Computed values

| Compound | Space group | Case | Theory | Result | expt. |
|---|---|---|---|---|---|
| Zr3CN | R-3 | - | DFT (PBEsol) | cell length a 5.655 Å; length of lattice vector c 15.81 Å; density ρ 6.820 g/cm³; nearest-neighbor distance averaged over all atoms 2.269 Å | - |
| orthorhombic Ti4CN3 | Pmmm | - | DFT-LDA | cell length a 2.972 Å; unit cell dimension b 4.186 Å; length of lattice vector c 5.947 Å; density ρ 5.510 g/cm³; nearest-neighbor distance averaged over all atoms 2.093 Å; shortest C nearest-neighbour distance 2.093 Å | - |
| orthorhombic TiWO4 | Cmmm | +2% uniaxial strain along [001] | DFT (PBEsol) | cell length a 6.592 Å; unit cell dimension b 6.811 Å; length of lattice vector c 2.896 Å; density ρ 7.554 g/cm³; nearest-neighbor distance averaged over all atoms 1.971 Å; shortest W nearest-neighbour distance 1.953 Å | - |
| tetragonal SnTiBa2O6 | P4/mmm | +2% uniaxial strain along [001] | DFT (r2SCAN) | cell length a 5.716 Å; length of lattice vector c 4.160 Å; density ρ 6.563 g/cm³; nearest-neighbor distance averaged over all atoms 2.180 Å; shortest O nearest-neighbour distance 1.970 Å; distance from oxygen to the furthest atom in its first coordination sphere 2.080 Å | - |
| rhombohedral NbTaLi2O6 | R-3 | - | DFT (PBEsol) | cell length a 5.166 Å; length of lattice vector c 13.73 Å; density ρ 6.025 g/cm³; nearest-neighbor distance averaged over all atoms 1.982 Å | - |
| NbTaS2Se2 | - | two-dimensional crystal | DFT (PBEsol) | cell length a 3.384 Å; unit cell dimension b 5.851 Å; nearest-neighbor distance averaged over all atoms 2.498 Å; separation of the outermost nuclei along the surface normal 3.395 Å | - |
| monoclinic AlGa3O6 | Cm | - | DFT (PBE) | cell length a 12.31 Å; unit cell dimension b 3.039 Å; length of lattice vector c 5.837 Å; density ρ 5.206 g/cm³; nearest-neighbor distance averaged over all atoms 1.878 Å; angle between the a and c axes of the conventional cell 104.0 deg | - |
| tetragonal CoFe4B2As | I4/mcm | - | DFT (PBE) | cell length a 5.454 Å; length of lattice vector c 10.75 Å | - |
| orthorhombic Al2PAs | Pmn21 | +0.8% biaxial strain in the (001) plane | DFT (PBEsol) | cell length a 3.966 Å; unit cell dimension b 6.869 Å; length of lattice vector c 6.432 Å; density ρ 3.030 g/cm³; nearest-neighbor distance averaged over all atoms 2.401 Å; shortest Al nearest-neighbour distance 2.381 Å | - |
| orthorhombic CuAgAs2S2 | Pmn21 | - | DFT (PBE) | cell length a 3.886 Å; unit cell dimension b 11.88 Å; length of lattice vector c 5.692 Å; density ρ 4.871 g/cm³; nearest-neighbor distance averaged over all atoms 2.325 Å; shortest S nearest-neighbour distance 2.251 Å | - |
| wurtzite AlAs | P63mc | +3% biaxial strain in the (0001) plane | DFT (PBEsol) | cell length a 4.128 Å; length of lattice vector c 6.496 Å; density ρ 3.530 g/cm³; nearest-neighbor distance averaged over all atoms 2.475 Å; shortest Al nearest-neighbour distance 2.475 Å; distance from aluminum to the furthest atom in its first coordination sphere 2.506 Å | unstrained AlAs (zincblende, F-43m): density = 3.76 g/cm³ (calculated from lattice parameter) |
| monoclinic MoSnSe4 | P21/m | - | PBE+D3(BJ) | cell length a 6.284 Å; unit cell dimension b 3.577 Å; length of lattice vector c 12.18 Å; density ρ 6.526 g/cm³; nearest-neighbor distance averaged over all atoms 2.612 Å; angle between the a and c axes of the conventional cell 99.49 deg | - |
| rhombohedral GaIn3O6 | R3 | - | DFT (PBE) | cell length a 5.455 Å; length of lattice vector c 14.45 Å; density ρ 6.827 g/cm³; nearest-neighbor distance averaged over all atoms 2.077 Å; shortest In nearest-neighbour distance 2.134 Å; distance from indium to the furthest atom in its first coordination sphere 2.311 Å | - |
| orthorhombic Mo3WS8 | Imm2 | -2% uniaxial strain along [001] | r2SCAN+D3(BJ) | cell length a 3.186 Å; unit cell dimension b 24.74 Å; length of lattice vector c 5.381 Å; density ρ 5.702 g/cm³; nearest-neighbor distance averaged over all atoms 2.385 Å; shortest Mo nearest-neighbour distance 2.384 Å | - |
| Ge2SiN4 | I-42d | - | DFT (PBEsol) | cell length a 6.731 Å; length of lattice vector c 6.613 Å; density ρ 5.085 g/cm³; nearest-neighbor distance averaged over all atoms 1.773 Å | - |
| Mg3SnSe2Te2 | Pmmm | +2.25% uniaxial strain along [001] | DFT (r2SCAN) | cell length a 4.072 Å; unit cell dimension b 5.966 Å; length of lattice vector c 8.438 Å; density ρ 4.899 g/cm³; nearest-neighbor distance averaged over all atoms 2.888 Å; shortest Mg nearest-neighbour distance 2.818 Å | - |
| hexagonal Ni2Co5SiGe3 | P-6m2 | at 6 GPa | DFT (PBEsol) | cell length a 3.851 Å; length of lattice vector c 9.637 Å; density ρ 8.830 g/cm³; nearest-neighbor distance averaged over all atoms 2.280 Å | - |
| Zr2TiMoS8 | P2/m | +1% uniaxial strain along [100] | rev-vdW-DF2 | cell length a 6.079 Å; unit cell dimension b 3.459 Å; length of lattice vector c 11.48 Å; density ρ 4.009 g/cm³; nearest-neighbor distance averaged over all atoms 2.466 Å; shortest Mo nearest-neighbour distance 2.461 Å | - |
| Ta3Nb2C5 | C2/m | +1.2% biaxial strain in the (010) plane | DFT (PBEsol) | cell length a 10.55 Å; unit cell dimension b 3.118 Å; length of lattice vector c 7.789 Å; density ρ 11.75 g/cm³; nearest-neighbor distance averaged over all atoms 2.222 Å; shortest Ta nearest-neighbour distance 2.216 Å | - |
| monoclinic NiPd5Co10 | Pm | +2% uniaxial strain along [001] | DFT (PBEsol) | cell length a 4.419 Å; unit cell dimension b 5.166 Å; length of lattice vector c 8.409 Å; density ρ 10.21 g/cm³; nearest-neighbor distance averaged over all atoms 2.456 Å; shortest Pd nearest-neighbour distance 2.519 Å | - |
| orthorhombic Re3B | Cmcm | -2.4% uniaxial strain along [100] | DFT (PBE) | cell length a 2.835 Å; unit cell dimension b 9.467 Å; length of lattice vector c 7.407 Å; density ρ 19.03 g/cm³; nearest-neighbor distance averaged over all atoms 2.226 Å; shortest Re nearest-neighbour distance 2.213 Å | Re3B (Cmcm): a = 2.89, b = 9.313, c = 7.258 Å (diffraction, on the paper's own axes); unstrained Re3B (Cmcm): density = 19.4 g/cm³ |
| trigonal In2SeS | P3m1 | at 1.5 GPa | PBE+D3(BJ) | cell length a 3.917 Å; length of lattice vector c 15.93 Å; density ρ 5.344 g/cm³; nearest-neighbor distance averaged over all atoms 2.582 Å; shortest S nearest-neighbour distance 2.534 Å; distance from sulfur to the furthest atom in its first coordination sphere 2.535 Å | - |
| monoclinic Hf2CaBaO6 | Pm | +1.5% uniaxial strain along [010] | DFT (PBEsol) | cell length a 4.145 Å; unit cell dimension b 5.906 Å; length of lattice vector c 5.792 Å; density ρ 7.383 g/cm³; nearest-neighbor distance averaged over all atoms 2.149 Å; shortest Ba nearest-neighbour distance 2.819 Å | - |
| K2CuBiBr6 | Fm-3m | at 2 GPa | DFT (PBE) | cell length a 10.81 Å; density ρ 4.364 g/cm³; nearest-neighbor distance averaged over all atoms 2.851 Å; shortest Cu nearest-neighbour distance 2.576 Å; distance from copper to the furthest atom in its first coordination sphere 2.576 Å; ΔV/V -6.482 % | - |
| MnFePtNi | Pmmm | -2.4% biaxial strain in the (001) plane | DFT (PBEsol) | cell length a 3.551 Å; unit cell dimension b 3.573 Å; length of lattice vector c 3.767 Å; density ρ 12.67 g/cm³; nearest-neighbor distance averaged over all atoms 2.519 Å; shortest Pt nearest-neighbour distance 2.519 Å | - |
| trigonal CuRb2SbCl6 | P-3m1 | - | DFT (PBEsol) | cell length a 7.179 Å; length of lattice vector c 6.071 Å; density ρ 3.487 g/cm³; nearest-neighbor distance averaged over all atoms 2.757 Å; shortest Sb nearest-neighbour distance 2.636 Å; distance from antimony to the furthest atom in its first coordination sphere 2.636 Å | - |
| tetragonal K2SbNbO6 | P4/mmm | - | DFT (PBEsol) | cell length a 3.987 Å; length of lattice vector c 7.939 Å; density ρ 5.118 g/cm³; nearest-neighbor distance averaged over all atoms 2.152 Å; shortest O nearest-neighbour distance 1.979 Å; distance from oxygen to the furthest atom in its first coordination sphere 1.993 Å | - |
| rhombohedral YGdSb2 | R-3m | - | DFT (PBE) | cell length a 4.411 Å; length of lattice vector c 21.61 Å; density ρ 6.697 g/cm³; nearest-neighbor distance averaged over all atoms 3.115 Å | - |
| monoclinic AlCuLa4O8 | C2/m | - | DFT (PBEsol) | cell length a 12.49 Å; unit cell dimension b 5.344 Å; length of lattice vector c 5.602 Å; density ρ 6.877 g/cm³; nearest-neighbor distance averaged over all atoms 2.088 Å; angle between the a and c axes of the conventional cell 90.37 deg | - |
| trigonal AlGa2N3 | P3m1 | -2% uniaxial strain along [11-20] | DFT (PBEsol) | cell length a 3.158 Å; length of lattice vector c 15.42 Å; density ρ 5.270 g/cm³; nearest-neighbor distance averaged over all atoms 1.913 Å; shortest Al nearest-neighbour distance 1.895 Å; distance from aluminum to the furthest atom in its first coordination sphere 1.912 Å | - |
| tetragonal AlGaCo2 | P4/mmm | +2% biaxial strain in the (110) plane | DFT (PBE) | cell length a 2.885 Å; length of lattice vector c 5.856 Å; density ρ 7.314 g/cm³; nearest-neighbor distance averaged over all atoms 2.481 Å; shortest Co nearest-neighbour distance 2.479 Å; distance from cobalt to the furthest atom in its first coordination sphere 2.543 Å | - |
| NbMoSn2S8 | Pmm2 | - | PBE+D3(BJ) | cell length a 3.414 Å; unit cell dimension b 11.62 Å; length of lattice vector c 6.171 Å; density ρ 4.629 g/cm³; nearest-neighbor distance averaged over all atoms 2.472 Å; shortest Nb nearest-neighbour distance 2.471 Å | - |